DFT results

When Au2MgSiSeTe3 in P1 is calculated with vdW-DF-cx (remark: doubtful: it includes the strain energy of another functional's geometry), the formation energy is -0.09 eV per atom.

We ran TASK on Sn4Ta4TeSe3 in I4mm (biaxially strained by +2% in the (001) plane, cell otherwise fixed) and found that its density of states within about 0.4 eV of the Fermi level is 0.342 states/eV per atom.

When La3Rh2CdGa2 in Amm2 is calculated with PBEsol+DMFT, the computed band gap is 0.00 eV.

When rock-salt mercuric oxide (pressurized to 12 GPa) is calculated with HSE12s, the computed band gap is 0.00 eV. Experiment gives HgO (montroydite, Pnma) at ambient pressure a band gap of 1.9 eV.

When manganese zinc sulfide (MnZnS2) in P3m1 (ferromagnetic (10-10) planes stacked antiferromagnetically) is calculated with PBEsol, the net magnetic moment is 0.00 μB per atom.

We ran r2SCAN+SOC on SrMgHg2In2 in P-3m1 and found that its density of states within about 0.2 eV of the Fermi level is 0.351 states/eV per atom.

We ran r²SCAN on PbSnMgTe3 in Imm2 (+2% biaxial strain in the (100) plane) and found that its volume is 32.3 Å³ per atom.

When cobalt gallium germanide (CoGaGe) in P4/nmm (under biaxial strain of -1.2% in the (001) plane) is calculated with LDA, the density of states within about 0.2 eV of the Fermi level is 0.578 states/eV per atom.

When Ga2AsPO6 in R3m is calculated with HSE06, the formation energy is -1.64 eV per atom.

When chromium selenide (Cr3Se4) in P-1 (under biaxial strain of -1.5% in the (001) plane) is calculated with PBEsol, the density of states within about 0.4 eV of the Fermi level is 0.509 states/eV per atom, the largest spin moment on one atom is 2.649 μB, the energy relative to the unstrained cell is 2.806 meV/atom and the mean in-plane stress, positive in tension is -1.665 GPa. In the lab, unstrained Cr3Se4 (C2/m) shows an ordered moment of 3 μB (for Cr, 4.2 K, Cr II site).

We ran rev-vdW-DF2 on InBNSb in P3m1 and found that its formation energy is 0.25 eV per atom.

We ran PBEsol on intermetallic CrFe5In2 in I4/mmm and found that its elastic constant C13 is 136.1 GPa, its elastic constant C33 is 217.2 GPa, its elastic constant C44 is 97.48 GPa, its largest spin moment on one atom is 2.339 μB, its Poisson's ratio (Hill average) is 0.312 and its longitudinal speed of sound in a polycrystal is 4.893 km/s.

We ran LDA on calcium cobalt antimonide (CaCoSb2) in P4/nmm (pressurized to 8 GPa) and found that its density of states within about 0.2 eV of the Fermi level is 0.593 states/eV per atom, its spin polarisation near the Fermi level is 9.92 %, its largest spin moment on one atom is 0.434 μB and its orbital moment of the most magnetic element is 0.031 μB.

When LiNbO3-type zinc metastannate in R3c (biaxially strained by +1.5% in the (11-20) plane, cell otherwise fixed) is calculated with PET-OMat-S (machine-learned potential), the energy relative to the unstrained cell is 5.812 meV/atom and the mean in-plane stress, positive in tension is 5.085 GPa.

We ran PET-OMat-S+D3(BJ) (machine-learned potential) on C14H12O8S4 in P-1 (+1.2% uniaxial strain parallel to [100]) and found that its energy relative to the unstrained cell is 0.033 meV/atom and its uniaxial stress, positive in tension is 0.088 GPa.

We ran r2SCAN0 on moissanite-6H (silicon carbide) and found that its volume is 10.2 Å³ per atom. In the lab, it shows a volume of 10.36 Å³/atom (6-layer polytype, diffraction).